First-principles data

compound & symmetry & system & theory & volume per atom [Å³ per atom] & experiment \\
\hline
monoclinic Se & C2/c & - & PET-OMAD-S+D3(BJ) (machine-learned potential) & 24 & Se (P21/c): volume = 29.81 Å³/atom (299 K, diffraction) \\
rhombohedral Sn$_2$HfSiO$_6$ & R3 & -2% biaxial strain parallel to (0001) & r2SCAN+rVV10 & 15 & - \\
rhombohedral AgSn$_2$ & R-3m & - & HSE & 26 & - \\
hexagonal Hf$_3$TiC$_2$N$_2$ & P-6m2 & - & GGA-PBEsol & 11 & - \\
trigonal SnGeSi$_4$ & P3m1 & - & PET-OMAD-S (machine-learned potential) & 23 & - \\
SrSnF6 & Fm-3m & - & HSE & 21 & - \\
Lu2Ti2O7 & C2/m & - & r²SCAN & 14 & - \\
orthorhombic PtPdAgGa & Cmm2 & - & HSE & 15 & - \\
Fr2Na3Cl5 & C2/m & - & HISS & 31 & - \\
BiRhI6 & C2 & - & rVV10 & 39 & - \\
hexagonal Al$_4$Pt$_2$GaGe & P-6m2 & - & r2SCAN+SOC & 16 & - \\
monoclinic Cd$_2$Sn$_2$As$_2$BiSb & C2 & - & DFT-LDA & 31 & - \\
monoclinic Y$_2$GaSi & Pm & - & HSE & 23 & - \\
trigonal LiGaTe$_2$ & P3m1 & - & PET-OMat-S (machine-learned potential) & 28 & - \\
tetragonal Sr$_2$AuSb & I4/mmm & - & HSE & 31 & - \\
tetragonal SnSi$_5$ & I-4m2 & +1.5% [001] uniaxial strain & GGA-PBEsol & 22 & - \\
rhombohedral Ag$_3$NO$_3$Se & R3c & - & HSE & 16 & - \\
orthorhombic Sc$_3$Ir$_3$Rh$_3$AlGa$_2$ & Imm2 & - & HSE & 15 & - \\
α-ThSi2-type LaSi$_2$ & - & - & GGA-PBEsol & 21 & - \\
rhombohedral Ti$_3$Mo$_3$RhCu & R3 & - & GGA-PBEsol & 15 & - \\
orthorhombic PbSi$_5$C$_6$ & Pmm2 & - & PET-OMAD-S (machine-learned potential) & 11 & - \\
Y2Ni2Si & Immm & - & r²SCAN & 18 & - \\
tetragonal HfTi$_2$AlB & P4/mmm & - & GGA-PBEsol & 16 & - \\
orthorhombic GaIn$_2$AlN$_4$ & Cmmm & - & GGA-PBEsol & 11 & - \\